Simulation summary

PBEsol gives MgTiRhTl [F-43m, #216] a theoretical band gap of 0.51 eV.
HSE06 predicts that SnC [P42/mnm] (+0.5% uniaxial strain along [001]) (remark: doubtful: the pseudopotential, basis or grid may have caused an error) has a theoretical band gap of 2.53 eV.
LDA gives ordered ZnSe0.75Te0.25 [R3m, #160] a theoretical band gap of 0.43 eV.
HSE06+D3(BJ) predicts that InGaS2 [R3m] (+1% uniaxial strain along [0001]) has a theoretical band gap of 2.01 eV.
HSE06+D3(BJ) gives TiPtS4 [P-3m1, #164] (in the TiPtSe4 lattice) a theoretical band gap of 0.87 eV.
HISS predicts that Ta4AuSiC2 [P-6m2] has a theoretical band gap of 0.00 eV.
r2SCAN+D3(BJ) predicts that O [Cmcm, #63] (at p = 3 GPa) has a theoretical band gap of 1.10 eV.
HISS gives Ag3SeO4F [P-43m] a theoretical band gap of 3.11 eV.
MS0 predicts that LiNbO2 [P63/mmc] (-3% uniaxial strain along [11-20]) has a theoretical band gap of 1.69 eV.
GAM gives ordered CaSe0.25Te0.75 [Cmmm, #65] a theoretical band gap of 1.69 eV.
PBE0+SOC predicts that RbMgTlF4 [I4mm, #107] has a theoretical band gap of 5.79 eV.
HSE06+D3(BJ) predicts that Zr3S3SeTe2 [P31m, #157] has a theoretical band gap of 0.40 eV.
HSE06 gives Ag2Cu3Zn [P4/mmm, #123] a theoretical band gap of 0.00 eV.
r2SCAN+rVV10+SOC predicts that MgGeS2 [P6_3mc, #186] has a theoretical band gap of 1.56 eV.
In experiments on GaTe (P63/mmc), the smallest direct gap is 1.45 eV (film, optical transmission). HSE06+D3(BJ) predicts that h-GaTe (shear strain of +1.8% between the [11-20] and [1-100] directions) has a theoretical band gap of 0.52 eV.
r2SCAN+rVV10 gives Cs2BaSrAsSb [Pmm2, #25] a theoretical band gap of 1.37 eV.
HSE12 predicts that LiCuInAlTe4 [I-4, #82] has a theoretical band gap of 2.46 eV.
WC predicts that BaClBr [Pnma] has a theoretical band gap of 4.84 eV.
rVV10 gives ZrTiTe4 [C2/m] (+2.4% uniaxial strain along [100], other dimensions held) a theoretical band gap of 0.00 eV.
r2SCAN gives RbIF6 [R-3m, #166] a theoretical band gap of 4.33 eV.
DD-RSH-CAM gives NbPO5 [P4/nmm, #129] (+1.6% biaxial strain parallel to (100)) a theoretical band gap of 6.79 eV.
LDA predicts that Cd2ZnSeTe2 [P3m1, #156] has a theoretical band gap of 0.17 eV.
HISS gives Zn3Al2Te6 [R3, #146] a theoretical band gap of 2.82 eV.
DD-PBE0 predicts that MgHgTe2 [Pmn21] (at 4 GPa) has a theoretical band gap of 1.57 eV.
B1WC gives ordered In0.25Al0.75N [Amm2, #38] a theoretical band gap of 3.11 eV.
HSE12s gives GePb5C2 [R3m] a theoretical band gap of 0.00 eV.
HSE06 gives ZnAlAsS [R3m] a theoretical band gap of 2.28 eV.
HSE06 gives SrCa2SiCl2 [Immm] a theoretical band gap of 0.40 eV.
HSE06 gives LuAg2In [Fm-3m] a theoretical band gap of 0.00 eV.
optPBE-vdW gives Pt8NiAg [P2/m, #10] a theoretical band gap of 0.00 eV.
r2SCAN gives Sr2ZnI6 [C2/m, #12] a theoretical band gap of 2.51 eV.
r2SCAN50 predicts that BaGa2Te4 [P4/nbm, #125] has a theoretical band gap of 3.26 eV.